Calculated properties

Calculations on a surface Ta atom (bonded to 5 N, and to O of the adsorbate; 0.6 Å below the adsorbate-free surface's top heavy atom) beside intact adsorbed H2O2 on clean, distorted cubic TaN(100) surface (θ = 0.65 nm⁻²) with r2SCAN ΔSCF on r2SCAN+rVV10 geometries (remark: its lab check passed, but had no case like this; the thin slab distorts; the surface is metastable, as it has a lower form; the slab is probably too thin, so it may be 0.4 eV off; its calibration, in a metal, may not carry over; at best metastable, as a reacted form is lower) yield a binding energy of the Ta 4f7/2 photoemission line (zero at the Fermi level, calibrated using one measured line) of 23.88 eV.
With r2SCAN on r2SCAN+rVV10 geometries, we obtain for a C atom (bonded to 2 H and 2 C; C-C 1.52 to 1.53 Å) of intact adsorbed BuOH on dehydrated amorphous SiO₂ surface exposing strained silicon atoms and bearing 1.4 free OH groups per square nanometer (θ = 0.69 nm⁻²) (remark: one small patch, and a learned potential made the glass; the surface is metastable, as it has a lower form) a ground-state Bader charge of C of 0.11 e, a Bader charge on C in the core-hole state, including the charge of the hole of -1.07 e and an adsorbate Bader electron gain in the core-hole state (overstates charge transfer) of 0.07.
Calculations on Pt_Mo at the 71° mixed 1/2⟨111⟩ dislocation in cubic Mo (molybdenum) (Im3̄m) (dislocation with b = 1/2⟨111⟩ lying along ⟨111⟩ in the (110) slip plane, defect–image distance 8.1 Å along the line) with r2SCAN on PBEsol geometries (remark: this method missed its lab check in other metals) yield a dislocation binding energy Eb (Eb > 0 means attraction) of 0.86 eV.
With DFT-r2SCAN, we obtain for a Zn atom (bonded to 4 O; to 3 O without the defect; 2.54 Å from the defect) at interstitial H (charge -1; as a hydroxyl; nearest metals Zn at 2.5 Å, Zn at 2.5 Å, In at 2.6 Å, Ga at 2.7 Å and Ga at 2.9 Å) in amorphous InGaZnO4 of low density (5.53 g/cm³) (remark: not checked against measurements; a learned potential made the glass; metals trap two of the electrons, and in HSE06 such forms are almost never as stable as charge +1; without the cell's charged background, about 0.2 eV higher per unit of positive charge; with the core hole its sign may differ) an initial-state ΔBE(Zn 1s) vs. the Zn mean in the defect-free film of -0.04 eV and an initial-state zinc 1s core-electron binding energy minus that of the same atom without the defect of -1.09 eV.
With vdW-DF2, we obtain for NH₃/Cu(100), clean surface (molecular adsorption, coverage 0.99 nm⁻²) (remark: the same calculation in r2SCAN+rVV10 missed its lab check) an E_ads (negative for stable adsorption) of -0.57 eV.
With DD-r2SCAN, we obtain for Pd on Si's site next to interstitial H in diamond cubic Si (Fd-3m) (net spin 0 μB at charge +1 and 1 μB at charge 0) (remark: such values missed their lab check) a vertical transition energy for radiative electron capture, initial charge state +1 of 0.62 eV, a vertical photoionisation energy for electron release from charge state 0 of 0.87 eV, a vertical emission energy for radiative capture of a hole by the defect in charge state 0 of 0.28 eV and a Franck-Condon photoionization energy for hole release from charge +1 of 0.53 eV.
With DFT-r2SCAN, we obtain for an O atom (bonded to 1 In, 1 Ga and 1 Zn; 3.24 Å from the defect) at interstitial H (charge +1; as a hydroxyl; nearest metals In at 2.4 Å, In at 2.5 Å, Ga at 2.6 Å, In at 2.8 Å and In at 3.0 Å) in amorphous mixed oxide of indium, gallium and zinc in the atomic proportions 2:1:1 (remark: not checked against measurements; a learned potential made the glass; without the cell's charged background, about 0.2 eV higher per unit of positive charge; with the core hole its sign may differ) an initial-state ΔBE(O 1s) vs. the O mean in the defect-free film of -0.19 eV and an initial-state oxygen 1s core-electron binding energy minus that of the same atom without the defect of 0.08 eV.
With rev-vdW-DF2, we obtain for the reaction cyclo[C(CHC)CCHCHCH]* → cyclo[C(CHC)CCCHCH]* + H* on Ru(0001) (remark: this method missed its lab check) a forward barrier Ea,fwd, referenced to the adsorbed reactant of 0.65 eV.
With DFT-PBEsol, we obtain for Al-substituted polar orthorhombic Hf₀.₅Zr₀.₅O₂ with Al on 6.25% of cation sites, having compensating vacancies on 1.56% and uncompensated vacancies on 1.56% of its O sites (zero stress, one Hf₁₅Zr₁₅Al₂O₆₂ SQS supercell, coherent switching path through the t-phase) (remark: the same calculation in r2SCAN+rVV10 missed its lab check; the tetragonal structure is distorted; real films switch at far lower fields) an intrinsic switching field from the maximum slope of the energy path, forward of 11.1 MV/cm and an intrinsic Ec from the steepest slope of the path (backward) of 5.4 MV/cm.
Calculations on the first transition state in the aqueous cleavage of the Si-N bond of Si(NH2)2F-NHSiH3 (a cluster model of silicon nitride) by acetic acid (3 further explicit waters, etchant at 1 mol/L, associative path; at this point: Si-O forms) with ωB97M-V/SMD//B3LYP-D4 yield a bond order (Wiberg) of the Si–N linkage to the departing fragment of 0.81, an IAO charge on the central Si atom of 1.85 e, an intrinsic atomic orbital (IAO) charge of the departing nitrogen of -1.20 e and a Wiberg bond index of the forming Si–O bond of 0.17.
Calculations on the etch step (*Ge)SiCl3 + *Ge-Cl → *Ge-*Ge + SiCl4(g), where the two that stay were already bonded before the step (SiCl4 leaving, with a neighbour's Cl; once the site has reacted with 2 HCl) on dimerized Si₀.₅Ge₀.₅(100)-(2×1) with all dimer atoms singly capped by chlorine (Si site with initial Si-Cl bond lengths of 2.03, 2.03 and 2.04 Å and Si-Ge of 2.43 Å, cleavage of the 2.43 Å bond, 1.22 nm² surface cell) with r2SCAN+rVV10 (remark: includes the strain of a crowded layer; its k-points omit Γ, so the gap may be too wide; one random arrangement of the alloy) yield a slab HOMO energy vs. vacuum before the reaction step of -6.27 eV and a slab LUMO energy vs. vacuum before the reaction step of -4.67 eV.
With transition-state theory on HSE06-D3(BJ)//r2SCAN+rVV10, we obtain for the reaction [C11H19O2]* + Mo(CO)6 → [C11H19O2]Mo(CO)5* + CO at a full inhibitor layer of 2,2,6,6-tetramethyl-3,5-heptanedione (enol) (bound by Hthd + NH2* → C11H19O2* + NH3; 1.7 per nm²) on amorphous Si3N4 with 4.3 NH2 and 4.3 NH per nm² (1.16 nm² cell, gas at 10 Pa) (remark: not checked against measurements; its edge-sharing tetrahedra may be unusually reactive; one patch of a glass that a learned potential made; the slab has a lower form; with estimated vibrations) a log10 of net reaction events per site per second at 150 °C, disregarding competing reactions of -20.3, a log10 of net reaction events per site per second at 250 °C, disregarding competing reactions of -16.5 and a log10 of net reaction events per site per second at 350 °C, disregarding competing reactions of -13.8.
With B2GP-PLYP-D3(BJ)//ωB97X-D3(BJ), we obtain for gaseous OsBr⁻ (quintet, anion of: osmium monobromide) (remark: the triplet is spin-contaminated, so the true gap may differ much) an electronic energy of the triplet state with respect to the quintet state of 0.72 eV.
With ωB97M(2)//PBE0-D3(BJ), we obtain for the gas-phase reaction Al(C2H5)2(MeCp) → Al(MeCp) + CH3CH2CH2CH3 (remark: not checked against measurements) a ΔrH(298 K) of 8.9 kJ/mol.
With RPBE//rev-vdW-DF2, we obtain for cubic Hf3N4 (I-43d) (remark: not checked against measurements) a formation energy of -1.30 eV atom⁻¹.
With RPBE, we obtain for cubic intermetallic LiPd₂Sn (Fm3̄m) (remark: the lattice has imaginary phonons at 295 K in one or more functionals) a lattice parameter a of 6.4125 Å. As measured, it has a = 6.264 Å (diffraction).
With rev-vdW-DF2, we obtain for AlH(dmap) adsorbed on Al/Ni-terminated NiAl(110) (dmap: 1-dimethylamino-2-propoxide) a net charge of the adsorbed species by Bader analysis of 0.37 e, a change in work function due to adsorption of one adsorbate per 0.94 nm² of -1.76 eV and a largest harmonic frequency of the adsorbed species of 3047 cm-1.
With r2SCAN + T-matrix and Boltzmann transport, we obtain for H at the C position (H_C) in 3C-carborundum (F4̄3m) (1E20 defects/cc, defect charge +3, free-carrier scattering off) (remark: this method missed its lab check on dopants that give free carriers; the defect's scattering is probably a little low; rough, as an atom is too loosely held to be harmonic) a mean phonon scattering rate at 2 THz due solely to defect-induced IFC changes of 3.1 ns⁻¹, a mean phonon scattering rate at 3 THz due solely to defect-induced IFC changes of 320 ns⁻¹, a mean phonon scattering rate at 4 THz due solely to defect-induced IFC changes of 49 ns⁻¹, a mean phonon scattering rate at 6 THz due solely to defect-induced IFC changes of 42 ns⁻¹, a mean phonon scattering rate at 8 THz due solely to defect-induced IFC changes of 140 ns⁻¹ and a mean phonon scattering rate at 12 THz due solely to defect-induced IFC changes of 94 ns⁻¹.
With DFT-PBEsol, we obtain for wurtzite AlN co-doped with Zn (16.7% of cation sites) and Si (16.7% of cation sites) (zero external stress, random alloy modelled by one Al₃₂Zn₈Si₈N₄₈ SQS, no domain walls) (remark: not checked against measurements) a stiffness matrix element C11 of 360 GPa, a stiffness matrix element C12 of 133 GPa, a stiffness matrix element C13 of 106 GPa, a stiffness matrix element C33 of 362 GPa and a stiffness matrix element C44 of 100 GPa.
With r2SCAN+rVV10, we obtain for Si2Cl6 adsorbed on bare monoclinic HfO2(-111) (coverage 0.76 per nm², intact) (remark: at best metastable, as a reacted form is lower in r2SCAN+rVV10) a minimum Cl-Hf distance between adsorbate Cl and surface Hf of 2.70 Å, a minimum Si-O distance between adsorbate Si and surface O of 1.64 Å, a largest Si-Cl bond length change, adsorbed minus free molecule of 0.332 Å and a largest change in Si-Si bond length on adsorption of 0.048 Å.
With optB88-vdW//rev-vdW-DF2, we obtain for the reaction Al(CH3)(Cp)* → Al(CH3)* + (Cp)* on Al/Ir-terminated IrAl(110) (remark: the same calculation in rev-vdW-DF2 missed its lab check) a forward barrier Ea,fwd, referenced to the adsorbed reactant of 0.36 eV.
With DFT-PBEsol, we obtain for wurtzite GaN with As on 2.08% of the anion sites (stress-free, Ga48N47As cell, single domain) (remark: not checked against measurements) a stiffness matrix element C11 of 334 GPa, a stiffness matrix element C12 of 124 GPa, a stiffness matrix element C13 of 90 GPa, a stiffness matrix element C33 of 372 GPa and a stiffness matrix element C44 of 89 GPa.
Calculations on a freestanding nanowire (growth direction [100], diameter 0.58 nm) of orthorhombic TiSi₂ (titanium disilicide) (Fddd) (a < b < c setting, 9 atoms per wire unit cell, composition Ti₃Si₆, T = 300 K, transport along the wire axis) with DFT-r2SCAN (remark: not checked against measurements; partly reconstructed from the ideal cut; magnetic here, unlike the bulk, perhaps spuriously; gapped, so only thermal carriers conduct and the value is very unsure; a lower magnetic state may have been missed) yield a conductance in the ballistic limit of 0.0074 G₀, a Sharvin conductance per unit area of 0.0022 ×10¹⁵ S/m², an area-normalized ballistic conductance relative to bulk of 0.0033 and a relative conductivity σ/σ_bulk (constant-τ approximation, same τ for both) of 0.0011.
Calculations on the reaction H2O* + O* → 2 OH* on Si-terminated tetragonal MoSi2(112) with harmonic transition-state theory on RPBE//rev-vdW-DF2 yield a log10 of the backward rate constant in site⁻¹ s⁻¹ at 300 °C and unit coverages of -0.9.